Simulation summary

InGaPSb in P2221 / LDA / volume: 26.1 Å³ per atom
D023 TiAl3 in I4/mmm / r²SCAN / volume: 15.5 Å³ per atom
ZrCd6 in Fm-3m / PBEsol / volume: 23.1 Å³ per atom
Pt6AgAu in P4/mmm, 2 + 2 superlattice / MACE-MPA-0 (machine-learned potential) / volume: 16.0 Å³ per atom
Pt2Co3Cu3 in R-3m, 2 + 2 superlattice / EAM (force field) / volume: 11.8 Å³ per atom
Sn3Ge3S2Se2Te2 in Pmn21, 2 + 2 superlattice / SG4 (remark: doubtful: it relaxed to a cell whose proportions differ from the given one's by over 8%) / volume: 24.3 Å³ per atom
AgGaSeS in Pmm2, 1/1 superlattice / TPSS / volume: 23.6 Å³ per atom
AgAuAl2S4 in P3m1, 1/1 superlattice / PET-OMat-S (machine-learned potential) / volume: 18.6 Å³ per atom
YPt2Ge in P63/mmc / PBEsol / volume: 18.2 Å³ per atom
Pt2B in Pnnm / PBEsol / volume: 12.9 Å³ per atom
La2Rh4Si4ON in P4/mmm, 1/1 superlattice / SevenNet-l3i5 (machine-learned potential) / volume: 16.4 Å³ per atom
Mn2FeIr2CoAlGa in P-4m2, 2/2 superlattice / HSE06 / volume: 13.7 Å³ per atom
CaCuAuSn2 in P2/m, 1/1 superlattice / r²SCAN / volume: 22.9 Å³ per atom
LaCo in P63/mmc / MACE-MPA-0 (machine-learned potential) / volume: 22.4 Å³ per atom
SiC in Cmmm / PET-MAD-S 1.6 (machine-learned potential) / volume: 14.5 Å³ per atom; vs experiment: SiC (R3m): volume = 10.33 Å³/atom (diffraction)
ordered Sr0.5Ca0.5AgAs0.5P0.5 in P-3m1, 2/2 superlattice / HSE06 / volume: 23.0 Å³ per atom
Hf2Zr2RuRh3 in Cm, 2/2 superlattice / r²SCAN / volume: 17.7 Å³ per atom
IrSnPb in P4/nmm, 1 + 1 superlattice / mBEEF / volume: 22.4 Å³ per atom
Hf4Co2NiPt in Pm, 1/1 superlattice / r²SCAN / volume: 16.4 Å³ per atom
Zr2HfGeO8 in I-4, 1/1 superlattice / LAK / volume: 11.2 Å³ per atom
CaRhSiN in P4/nmm / PET-OMat-S (machine-learned potential) / volume: 16.0 Å³ per atom
rhombohedral KNbO3 / MS0 / volume: 13.2 Å³ per atom; vs experiment: KNbO3 (P4mm): volume = 12.98 Å³/atom (diffraction)
Ag4Au2InSn in P3m1, 2/2 superlattice / PBEsol / volume: 18.5 Å³ per atom
Zr2NbVC2N2 in P2/m, 2/2 superlattice / PBEsol / volume: 11.0 Å³ per atom
Rb2MnCl4 in I4/mmm / LDA (remark: not the ground state) / volume: 26.7 Å³ per atom; vs experiment: volume = 29.40 Å³/atom (diffraction)
BaLaLuO2 in Pmmn, 2/2 superlattice / SOGGA / volume: 29.1 Å³ per atom
ordered Mo0.5W0.5N2 in P-6m2, 1/1 superlattice / PET-OMAD-S (machine-learned potential) / volume: 9.4 Å³ per atom
ordered Ba0.5Sr0.5O in P-6m2, 1/1 superlattice / PET-OMAD-S (machine-learned potential) / volume: 18.3 Å³ per atom
MnFePtNi3 in Pmmm, 1/1 superlattice / PBEsol / volume: 11.8 Å³ per atom
VCoSiGe in P21/m, 2/2 superlattice / PET-OMat-S (machine-learned potential) / volume: 13.1 Å³ per atom
D022 VPd3 in I4/mmm / PET-OMat-S (machine-learned potential) / volume: 14.6 Å³ per atom; vs experiment: volume = 14.34 Å³/atom (diffraction)
hcp Ag in P63/mmc / r²SCAN / volume: 17.3 Å³ per atom; vs experiment: volume = 17.81 Å³/atom (diffraction)